Calculations on W4S7Te in Cm with PBE+D3(BJ) yield a harmonic average of the effective mass of holes over crystal directions of 0.755 m_0.
With PBEsol, we obtain for the (110) AlGaAs2 surface in Pmn21 (10.8 Å slab) a VBM depth below vacuum of 4.95 eV.
Calculations on AlZnV2 in P4/mmm with PBEsol (remark: doubtful) yield a mean Fermi velocity ⟨vF⟩ of 2.766 10⁵ m/s.
With SevenNet-0 (machine-learned potential), we obtain for SnGeSi4O12 in C2 a formation energy from the elements of -2.38 eV per atom.
With PET-OMat-S (machine-learned potential), we obtain for Ga2AlIn9N12 in P31m a formation energy from the elements of -0.12 eV per atom.
Calculations on neutral oxygen at an interstitial site in alpha′-InAg3 (periodic cell with 32 atoms) with PBE yield a largest displacement magnitude among host-lattice atoms of 0.249 Å.
With PBE, we obtain for a silver substitutional on nickel in Ni3CoSi8 in Pm-3m (1 of 6 replaced) (remark: doubtful: it includes the strain energy of another functional's geometry) a substitutional energy of 3.52 eV.
Calculations on a neutral tellurium-site vacancy (6-fold site) in Sb2Te3 in R-3m (periodic cell with 35 atoms) with PBE+D3(BJ) yield a mean radial shift ⟨Δr⟩ of the defect's first neighbours (negative if inward) of -0.142 Å and a largest displacement magnitude among host-lattice atoms of 0.168 Å.
With r²SCAN, we obtain for the (110) InScYN3 surface in I4mm (4.7 Å slab) a computed Eg (direct) of 0.924 eV.
With LDA, we obtain for a 2D sheet of PtPdBr2Cl2 (remark: doubtful: it includes the strain energy of another functional's geometry) a formation energy from the elements of -0.50 eV per atom.
With PBEsol, we obtain for a neutral Ti vacancy (site 2 of 3) in a sheet of ZrTi3Te4P2 (20-atom cell) a thickness excluding van der Waals radii of 6.574 Å, a mean radial shift ⟨Δr⟩ of the defect's first neighbours (negative if inward) of 0.061 Å and a largest displacement magnitude among host-lattice atoms of 0.407 Å.
Calculations on a 2D sheet of SnO in Pmn21 (1 ML) with r²SCAN+rVV10 yield an electron affinity (EA) of 2.80 eV. In the lab, SnO (P4/nmm) shows an electron affinity of 3.8 eV (printed film about 4 nm thick, UPS).
Calculations on the (100) surface of YMnAl in P4/nmm (8.4 Å film) with PET-OMat-S (machine-learned potential) yield a surface energy of 1.30 J/m².
With MACE-MPA-0 (machine-learned potential), we obtain for the (100) surface of Ga2S3 in Imm2 (9.1 Å film) a surface energy of 0.33 J/m².
With PBE, we obtain for Pd2AuAgCu2Sn2 in Pm a mean density of states in a window of roughly ±0.4 eV centred on EF of 0.369 states/eV per atom and a ΔE_mix vs. Pm Pd3AgCu2Sn2 and Pm Au3AgCu2Sn2 of 4.903 meV/atom.
Calculations on a neutral S vacancy in a sheet of Ge2SSe (32-atom cell) with PBEsol yield an electron affinity (EA) of 3.84 eV.
With PBEsol, we obtain for a neutral Zn vacancy in Na2Zn2O3 in P21/c (28-atom cell) a net spin magnetic moment per cell of 1.945 Bohr magnetons and a highest spin magnetic moment among all atomic sites of 0.226 Bohr magnetons.
Calculations on a neutral phosphorus antisite on the arsenic site in Ta2AsP in Imm2 (36-atom simulation cell, with respect to the elemental phases) with SCAN (remark: doubtful: it includes the strain energy of another functional's geometry) yield a defect formation enthalpy ΔHf of -0.73 eV.
Calculations on the (11-20) GaBN2 surface in P3m1 (7.2 Å slab) with PBEsol yield an electron affinity (EA) of 3.18 eV.
Calculations on the (101) In2Ni surface in I4/mcm (6.3 Å slab) with PBEsol (remark: doubtful: it includes the strain energy of another functional's geometry) yield a surface energy of 1.04 J/m².
With rVV10, we obtain for the (110) surface of B2 ScRh in Pm-3m (13.5 Å film) (remark: doubtful) a surface energy of 1.76 J/m².
With WC, we obtain for the (11-20) surface of Pb2SSe in R-3m (8.5 Å film) an electron affinity (EA) of 3.54 eV.
Calculations on a sheet of HfSSe in P3m1 (3 layers) with LDA yield an electron affinity (EA) of 5.35 eV.
Calculations on a 2D sheet of BiSb3S3Te3 with PBE (remark: doubtful) yield a VBM depth below vacuum of 4.98 eV.
With LDA, we obtain for the (110) surface of VFeSb in F-43m (10.2 Å film) (remark: doubtful) a workfunction of 4.55 eV.
With PBEsol, we obtain for VTiO4 in I-4m2 (remark: doubtful: it includes the strain energy of another functional's geometry) a formation energy from the elements of -2.77 eV per atom.
Calculations on the (110) surface of Al in Fm-3m (4.3 Å film) with PET-OMat-S (machine-learned potential) yield a surface energy of 0.97 J/m². When Al (Fm-3m) is measured, the mean surface energy is 1.1 J/m² (300 K, approximate).
With r²SCAN, we obtain for the (111) Ag surface in Fm-3m (14.0 Å slab) a workfunction of 4.41 eV. Experiment gives the (111) surface of Ag (Fm-3m) a work function of 4.72 eV (fcc, (111) face, photoelectric measurement).
Calculations on the (11-20) Be2MgAs2 surface in P-3m1 (7.5 Å slab) with r²SCAN yield a computed bandgap energy of 1.53 eV.
Calculations on a 2D sheet of NiPS3 in C2/m (number of layers: 2) with PBE+D3(BJ) (remark: not the ground state) yield an average nearest-neighbor distance of 2.126 Å, a thickness excluding van der Waals radii of 9.238 Å and an avg. interlayer spacing of 6.190 Å.
With PBEsol, we obtain for Bi2O2Te in I4/mmm (remark: doubtful: it includes the strain energy of another functional's geometry) a formation energy from the elements of -0.98 eV per atom.
Calculations on a nitrogen substitutional on carbon (next to 3 Hf and 3 Ta) in Ta2HfC3 in P-3m1 (1 of 12 replaced) with SevenNet-l3i5 (machine-learned potential) yield a substitutional energy of -1.20 eV.